DFT results

We ran PBEsol on rhombohedral KLaTl2I6 (#146) and found that its lowest optical phonon at the zone centre (negative if imaginary) is 21.05 cm⁻¹, its mean electronic relative permittivity is 4.225, its long-wavelength refractive index (mean over directions) is 2.055 and its birefringence (extraordinary less ordinary index) is -0.029.

When orthorhombic Li3Cl2At (#44) (+2.4% equibiaxial strain in (001), other strain components zero) is calculated with PBEsol, the lowest optical phonon at the zone centre (negative if imaginary) is 57.25 cm⁻¹, the mean electronic relative permittivity is 3.071 and the long-wavelength refractive index (mean over directions) is 1.752.

We ran rVV10 on ZrSSe (P21/m) and found that its lowest optical phonon at the zone centre (negative if imaginary) is 62.79 cm⁻¹.

When MgHg2SeTe2 (P3m1) is calculated with PET-OMat-S (machine-learned potential), the lowest optical phonon at the zone centre (negative if imaginary) is 16.18 cm⁻¹, the mean lattice thermal conductivity at 300 K is 1.014 W/(m K), the lattice thermal conductivity across the c axis at 300 K is 1.160 W/(m K), the lattice thermal conductivity along the c axis at 300 K is 0.722 W/(m K) and the mean lattice thermal conductivity at 300 K with a single isotope of each element is 1.018 W/(m K).

When Sc3Pd2Zn3Si (P-62m) is calculated with PET-OMAD-S (machine-learned potential), the lowest optical phonon at the zone centre (negative if imaginary) is 105.2 cm⁻¹.

We ran PBEsol on tetragonal NaClF (#139) and found that its lowest optical phonon at the zone centre (negative if imaginary) is 65.70 cm⁻¹, its mean electronic relative permittivity is 2.640, its long-wavelength refractive index (mean over directions) is 1.625 and its birefringence (extraordinary less ordinary index) is 0.412.

We ran PET-OMat-S (machine-learned potential) on hexagonal LiSrAs (#187) and found that its lowest optical phonon at the zone centre (negative if imaginary) is 83.46 cm⁻¹.

When tetragonal LaBiO2S (#107) is calculated with r²SCAN, the lowest optical phonon at the zone centre (negative if imaginary) is 77.33 cm⁻¹.

In experiments on ZnS (F-43m), the electronic permittivity is 5.13. In experiments on ZnS (sphalerite, F-43m), the refractive index is 2.35 (at 589 nm). In experiments on ZnS (wurtzite, P63mc), the size of the birefringence is 0.004 (single crystal, at 1400 nm). When 6H-ZnS is calculated with PBEsol, the lowest optical phonon at the zone centre (negative if imaginary) is 42.06 cm⁻¹, the mean electronic relative permittivity is 6.073, the long-wavelength refractive index (mean over directions) is 2.464 and the birefringence (extraordinary less ordinary index) is 0.008.

We ran r²SCAN on trigonal CdBeSSe (#156) and found that its lowest optical phonon at the zone centre (negative if imaginary) is 21.09 cm⁻¹.

We ran r²SCAN on orthorhombic ZnSbInS4 (#74) and found that its lowest optical phonon at the zone centre (negative if imaginary) is 19.91 cm⁻¹, its mean lattice thermal conductivity at 300 K is 1.575 W/(m K) and its mean lattice thermal conductivity at 300 K with a single isotope of each element is 1.577 W/(m K).

We ran r²SCAN on defect chalcopyrite CdGa2Te4 and found that its lowest optical phonon at the zone centre (negative if imaginary) is 51.92 cm⁻¹, its mean lattice thermal conductivity at 300 K is 3.546 W/(m K), its lattice thermal conductivity across the c axis at 300 K is 3.287 W/(m K), its lattice thermal conductivity along the c axis at 300 K is 4.062 W/(m K) and its mean lattice thermal conductivity at 300 K with a single isotope of each element is 3.600 W/(m K).

We ran r²SCAN on orthorhombic ordered Ga0.8Al0.2N (#44) and found that its lowest optical phonon at the zone centre (negative if imaginary) is 128.5 cm⁻¹, its mean lattice thermal conductivity at 300 K is 105.5 W/(m K) and its mean lattice thermal conductivity at 300 K with a single isotope of each element is 114.7 W/(m K).

When rhombohedral HgPbCl6 (#148) is calculated with PBEsol, the lowest optical phonon at the zone centre (negative if imaginary) is 39.24 cm⁻¹.

We ran rVV10 on cubic NO2 (#204) (at 3 GPa) and found that its lowest optical phonon at the zone centre (negative if imaginary) is 83.18 cm⁻¹.

We ran PBEsol on tetragonal BaBiO2I (#107) (+6.75% shear deformation between [100] and [001]) and found that its lowest optical phonon at the zone centre (negative if imaginary) is 50.76 cm⁻¹, its mean electronic relative permittivity is 5.859 and its long-wavelength refractive index (mean over directions) is 2.421.